DFT results

Crystal; Symmetry; System; Method; Result; expt.
F8RuZr; Cmmm; -; r2SCAN+rVV10; calculated direct band gap 1.34 eV; -
AlLiMgTe4Zn; I-4; -; r2SCAN+rVV10; "crystal density 4.39 g/cm3; cohesion energy 3.14 eV atom⁻¹"; -
Al2SiO5; Pmmn; -; r2SCAN, at 300 K with vibrations; r2SCAN volume at 300 K including vibrational effects 9.36 Å3/atom; Al2SiO5 (P-1): volume 9.19 Å³/atom (diffraction)
orthorhombic perovskite O3PbSr; -; -; G0W0 with spin-orbit coupling; calculated band gap E_g 1.55 eV; band gap 1.76 eV (optical)
Ni5Pd4; I4/mmm; -; r2SCAN; "maximum on-site magnetic moment 0.98 Bohr magnetons; net magnetization 0.56 T; magnitude of the spin polarization at the Fermi level 78 %; min(E_non-FM) − E_FM 63 meV per magnetic atom"; -
Ca2PY; I4/mmm; -; r2SCAN; formation energy -0.73 eV atom⁻¹; -
Bi4CdIn3Li; P-43m; (1 0 0) facet; r2SCAN+rVV10; surface energy per unit area 0.49 J/m²; -
MgO5V2; Cmcm; -; r2SCAN; average volume per atom 12.6 Å3/atom; -
CuAuGa2Al2; P4mm; -; r2SCAN; average volume per atom 17.0 Å3/atom; -
wurtzite BP; P63mc; -; r2SCAN; formation energy -0.47 eV atom⁻¹; BP (cubic, F-43m): formation enthalpy -115.5 kJ/mol (298 K)
ZrTiVMn3; P63mc; -; r2SCAN; net magnetization 0.56 μB/atom; -
MnGeO4; P42/m; -; r2SCAN; "crystal density 5.73 g/cm3; E_compound − E_competing phases 2 meV per atom; cohesion energy 4.99 eV atom⁻¹"; -